Formula & Space group & System & Functional & Remark & Result & lab value \\
\hline
CsCl-type MgY & - & +0.8% uniaxial strain along [110] & r2SCAN & - & electrical resistivity at 300 K 31 micro-ohm cm & - \\
ordered InSb0.25As0.75 & P-43m & - & LDA & doubtful: it includes the strain energy of another functional's geometry & formation energy from the elements -0.2 eV per atom & - \\
O3-NaScO2 & R-3m & at 2 GPa & PBEsol & - & mean atomic volume 11 A^3/atom & NaScO2 (R-3m) at ambient pressure: volume = 11.77 Å³/atom (diffraction) \\
fluorite-type platinum dialuminide & - & at 4.5 GPa & EAM (force field) & - & lowest optical phonon frequency at Γ (imaginary shown as negative) 230.2 cm-1 & - \\
TiTaW2 & P4mm & - & PBEsol & - & Debye temperature Θ_D from the average sound velocity 292.3 K & - \\
wurtzite zinc monoxide & P63mc & +2.4% biaxial strain in the (0001) plane & GW (G0W0@PBE) & - & calculated minimum direct band gap 1.953 eV & unstrained ZnO (P63mc): band gap = 3.2 eV (bulk) \\
CoCuAl3 & P3m1 & - & PBEsol & - & single-crystal elastic constant C33 292.2 GPa; single-crystal elastic constant C44 85.91 GPa; direction-averaged ω_p 4.723 eV; intraband plasma frequency ω_p (E ∥ ab) 5.118 eV; free-carrier plasma energy in the c direction 3.812 eV; direction-averaged resistivity scaling figure of merit (ρ_0λ) 15.30 10⁻¹⁶ Ω m² & - \\
alpha-caesium chloride & - & at 6 GPa & LDA & without LO-TO splitting & highest-frequency Γ mode without LO–TO splitting 164 cm-1 & CsCl (Pm-3m): highest zone-centre phonon = 101 cm⁻¹ (film, far-infrared transmission) \\
TiNb2C3 & P-3m1 & - & LDA & - & calculated bandgap energy 0.0 eV & - \\
211 MAX phase Ti2AlC & - & - & WC & - & density of electronic states g(E) within roughly 0.2 eV on either side of the Fermi level 0.343 states/eV per atom & - \\
beryllium & P63/mmc & at 5 GPa & r2SCAN & doubtful & ρ_ph(300 K) in the ab plane 2.530 micro-ohm cm & Be (P63/mmc) at ambient pressure: resistivity = 3.21 μΩ cm (in the basal plane, 293 K, critical evaluation of published data) \\
LuNi2Ga2 & I4/mmm & on the lattice of LuNi2Si2 & SCAN & - & density of electronic states g(E) within roughly 0.2 eV on either side of the Fermi level 0.691 states/eV per atom & - \\
LaRh2Si2 & I4/mmm & - & PBEsol & - & mean atomic volume 17 A^3/atom & - \\
rock-salt NaCl & Fm-3m & - & GW (G0W0@PBE) & - & calculated bandgap energy 8.1 eV & band gap = 9.0 eV (approximate value) \\
WGeV & I4mm & - & PBEsol & - & single-crystal elastic constant C13 162.3 GPa; single-crystal elastic constant C33 386.6 GPa; single-crystal elastic constant C44 75.98 GPa; direction-averaged ω_p 5.166 eV; intraband plasma frequency ω_p (E ∥ ab) 4.503 eV; free-carrier plasma energy in the c direction 6.286 eV & - \\
LaRuGa & P4/nmm & - & PBEsol & without LO-TO splitting & highest-frequency Γ mode without LO–TO splitting 235 cm-1 & - \\
gamma-VH2 & Fm-3m & - & PBEsol & without LO-TO splitting & highest-frequency Γ mode without LO–TO splitting 1384 cm-1 & - \\
wurtzite cadmium monosulfide & - & - & PBE0@PBE & - & calculated bandgap energy 2.8 eV & band gap = 2.44 eV (hexagonal (wurtzite), powder, UV-Vis diffuse reflectance) \\
Cs3LiF4 & Pm-3m & - & PBE & - & mean atomic volume 26 A^3/atom & - \\
zincblende gallium monophosphide & - & - & HSE06@PBE & - & calculated bandgap energy 2.3 eV & band gap = 2.3 eV (zinc-blende, indirect) \\
IrCu & P-6m2 & - & r2SCAN & - & direction-averaged resistivity scaling figure of merit (ρ_0λ) 6.486 10⁻¹⁶ Ω m²; in-plane ρ_0 × λ (⊥ c) 5.869 10⁻¹⁶ Ω m²; ρ × λ parallel to the c axis 8.213 10⁻¹⁶ Ω m²; VRH Poisson's ratio 0.341; polycrystalline longitudinal sound velocity 4.857 km/s; polycrystalline shear wave velocity 2.385 km/s & - \\
BeSO4 & I-4 & -2% biaxial strain in the (001) plane & PBEsol & - & calculated minimum direct band gap 7.287 eV & - \\
half-Heusler ScPdSb & F-43m & at 1.5 GPa & PBEsol & - & lowest optical phonon frequency at Γ (imaginary shown as negative) 177.6 cm-1; lattice thermal conductivity (κ_xx + κ_yy + κ_zz)/3 at 300 K 15.15 W/m-K; lattice thermal conductivity (κ_xx + κ_yy + κ_zz)/3 at 300 K with one isotope per element 15.56 W/m-K & - \\
Mo2ZrCN2 & P3m1 & on the lattice of Hf2ZrCN2 & r2SCAN & - & ρ × λ parallel to the c axis 21.44 10⁻¹⁶ Ω m² & - \\